Simulation summary

[PET-MAD] MAB phase Mo2AlB2 (010) surface (space group Cmmm): ΔE_ads of undissociated N2 (relaxed and computed with an ML potential) = -0.73 eV
[HSE06+D3] magnesium indium selenide (space group Imma): computed band gap Eg = 1.14 eV
[r2SCAN meta-GGA] HgTiN2 (10-10) surface (space group P6_3/mmc): E_vac − E_VBM = 5.24 eV
[DFT-LDA] SbO(PO4) (space group C2/c): crystallographic density Dx = 4.53 g/cc
[r2SCAN meta-GGA] Sr3MgAl8 (space group P4/mmm): volume per atom = 24.4 Å^3/atom
[r2SCAN meta-GGA] ThTe (space group Pm-3m): formation energy = -1.24 eV/atom
[r2SCAN+rVV10] Pd3ThSe4 (space group Pm-3n), (310) surface: work function Φ = 4.90 eV
[DFT (PBE)] ZrNi2As (space group Fm-3m): crystallographic density Dx = 8.13 g/cc, energy relative to the most stable decomposition products = 312 meV/atom, atomization energy per atom = 5.05 eV/atom, density of states at the Fermi level = 0.42 per eV per atom
[VASP (PBEsol with hybrid band edges)] tantalum-doped WSe2 with a dopant concentration of 10^19.9 cm⁻³, grown at 500 °C and anion share 0.6: common logarithm of the number of holes per cubic centimeter = 18.96, log₁₀ solid solubility (cm⁻³) = 20.34, dopant chemical potential relative to saturation = -0.184 eV
[r2SCAN meta-GGA] YTaON2 (space group Cc): computed minimum vertical gap between the valence and conduction bands = 2.67 eV [experiment: YTaON2 (alloy, Pnma): band gap 2.1 eV (diffuse reflectance)]
[PET-MAD corrected by r2SCAN, by classical dynamics] pentalithium aluminate (space group Pmmn): activation energy for Li diffusion with 2% Li vacancies from MD with a DFT-corrected potential = 0.42 eV, base-10 logarithm of the lithium tracer diffusivity D* (or its upper bound) at 600 K and 2% vacancies on the Li sublattice, by MD using a DFT-corrected machine-learning potential = -7.16 cm²/s, log₁₀ σ_Li (ionic, 600 K, 2% of Li sites vacant, value or upper limit) = -1.75 log₁₀ of S/cm
[VASP (RPBE)] Pt3Sn/Re(0001) at +1.5% strain, 180 °C: lowest energy of exchange with the subsurface layer = 1.09 eV, metal–CO stretching wavenumber at the top site = 432 cm-1, desorption T = 212 K, CO surface coverage = 0.00 ML
[HSE06, with the vacuum from r2SCAN+rVV10] UB2O6 (space group C2/c), (001) surface: HSE06 ionization potential = 9.31 eV, HSE06 electron affinity of the most stable surface = 4.54 eV
[r2SCAN+rVV10] YbGa5 (space group I4/mmm), (114) surface: work function Φ = 4.10 eV
[DFT (PBEsol)] SiGe3/Si at +1.4% strain: magnitude of ε_barrier = 1.86 %
[r2SCAN meta-GGA] Hf2NiPt5 (10-10) surface (space group P-62m), non-spin-polarized: specific surface energy = 2.25 J/m^2